When rhombohedral hexaboron monoxide (B₆O) in R3̄m, rhombohedral is calculated with DFT-LDA, the volume is 7.1 Å³/atom. As measured, it has a volume of 7.34 Å³/atom (diffraction).

We ran PET-OMAD-S (machine-learned potential) on fcc hafnium metal and found that its volume is 21.6 Å³/atom. Measurements on Hf (P63/mmc) find a volume of 22.38 Å³/atom (diffraction).

When cubic ZrHg₃ in Pm3̄m, cubic is calculated with DFT-LDA, the volume is 20.2 Å³/atom. Experimentally, it has a volume of 20.79 Å³/atom (diffraction).

We ran GFN1-xTB (tight binding) on trigonal InAl₂P₂As in P3m1, trigonal and found that its volume is 22.9 Å³/atom.

We ran DFT (PBEsol) on rock-salt SrS in Fm-3m and found that its volume is 26.7 Å³/atom. In experiments on it, the volume is 27.27 Å³/atom (diffraction).

When pyrite ferrous disulfide in Pa3̄, cubic is calculated with PET-OMat-S (machine-learned potential), the volume is 13.0 Å³/atom. Experiment gives FeS2 (Pa-3) a volume of 13.25 Å³/atom (diffraction).

We ran PET-OMat-S (machine-learned potential) on Ag2Ga3 in P-3m1 and found that its volume is 19.4 Å³/atom.

When IrAgCu2 in I-4m2 is calculated with DFT (PBE), the volume is 14.2 Å³/atom.

We ran DFT (PBE) on fcc strontium and found that its volume is 54.8 Å³/atom. Measurements on it find a volume of 56.32 Å³/atom (diffraction).

When rock-salt NaF in Fm-3m is calculated with PBE+D3, the volume is 12.7 Å³/atom. Experimentally, it has a volume of 12.49 Å³/atom (341 K, diffraction).

We ran GFN1-xTB (tight binding) on cubic Ge₅C₃ in P4̄3m, cubic and found that its volume is 15.3 Å³/atom.

We ran PET-OMAD-S (machine-learned potential) on Heusler LiNi₂Sn and found that its volume is 12.9 Å³/atom. When it is measured, the volume is 13.25 Å³/atom (diffraction).

When rhombohedral copper indium disulfide (CuInS₂) in R3̄m, rhombohedral is calculated with DFT (PBEsol), the volume is 22.5 Å³/atom. As measured, CuInS2 (I-42d) has a volume of 21.22 Å³/atom (diffraction).

When L12 YPd₃ in Pm3̄m, cubic is calculated with DFT (PBEsol), the volume is 16.7 Å³/atom. In the lab, it shows a volume of 16.83 Å³/atom (diffraction).

We ran rSCAN on InAl3Sb4 in R3m and found that its volume is 30.9 Å³/atom.

We ran MACE-MPA-0 (machine-learned potential) on 3R-YCuO₂ and found that its volume is 15.9 Å³/atom.

We ran DFT (PBEsol) on rock-salt calcium monotelluride and found that its volume is 31.2 Å³/atom. As measured, CaTe (Fm-3m) has a volume of 31.93 Å³/atom (diffraction).

When hexagonal diamond elemental silicon in P6₃/mmc, hexagonal (+0.5% [112̄0] uniaxial strain) is calculated with MS2, the volume is 20.2 Å³/atom. Measurements on unstrained Si (Fd-3m) find a volume of 20.02 Å³/atom (diffraction).

We ran PET-OMAD-S (machine-learned potential) on trigonal carborundum (SiC) in P3m1, trigonal (+1% [11̄00] uniaxial strain) and found that its volume is 10.8 Å³/atom. In experiments on unstrained SiC (27-layer polytype, R3m), the volume is 10.34 Å³/atom (diffraction).

We ran DFT (PBEsol) on cubic ordered Hf₀.₇₅Zr₀.₂₅N in Pm3̄m, cubic and found that its volume is 11.5 Å³/atom.

We ran CHGNet 0.3.0 (machine-learned potential) on B2 PdCu in Pm3̄m, cubic (at a pressure of 5 GPa) and found that its volume is 13.3 Å³/atom. When PdCu (Pm-3m) at ambient pressure is measured, the volume is 13.34 Å³/atom (diffraction).

When CdAgSb in F-43m is calculated with DFT-LDA, the volume is 22.7 Å³/atom.

We ran PET-OMAD-S (machine-learned potential) on cubic LiIrGa₂ in Fm3̄m, cubic and found that its volume is 13.6 Å³/atom. In the lab, it shows a volume of 13.53 Å³/atom (diffraction).

We ran GFN1-xTB (tight binding) on rock-salt AgBr in Fm-3m and found that its volume is 25.1 Å³/atom. As measured, it has a volume of 24.07 Å³/atom (diffraction).

We ran DFT-LDA on cubic NiCl in Fm3̄m, cubic (remark: doubtful) and found that its volume is 13.3 Å³/atom.

We ran DFT (PBEsol) on tetragonal dilithium cyanamide (Li₂CN₂) in I4/mmm, tetragonal (at a pressure of 6 GPa) and found that its volume is 10.5 Å³/atom. Experimentally, Li2CN2 (I4/mmm) at ambient pressure has a volume of 11.78 Å³/atom (diffraction).

When β-cristobalite silicon(IV) oxide in I4̄2d, tetragonal (-2% [001] uniaxial strain) is calculated with Vashishta (force field), the volume is 14.4 Å³/atom. When unstrained SiO2 (P3221) is measured, the volume is 12.55 Å³/atom (diffraction).

We ran PET-OMAD-S (machine-learned potential) on hexagonal TiWTaC in P6̄m2, hexagonal and found that its volume is 13.9 Å³/atom.

When trigonal TiSiC₂ in P3m1, trigonal is calculated with PET-OMAD-S (machine-learned potential), the volume is 11.6 Å³/atom.

When cubic disodium telluride (Na₂Te) in Fm3̄m, cubic is calculated with optB88-vdW, the volume is 32.2 Å³/atom. In experiments on it, the volume is 32.60 Å³/atom (diffraction).

When bcc elemental barium (at a pressure of 1.5 GPa) is calculated with DFT-LDA, the volume is 45.0 Å³/atom. As measured, Ba (Im-3m) at ambient pressure has a volume of 63.44 Å³/atom (300 K, diffraction).

When cubic Nb₇Au in Im3̄m, cubic is calculated with DFT (PBEsol), the volume is 17.3 Å³/atom.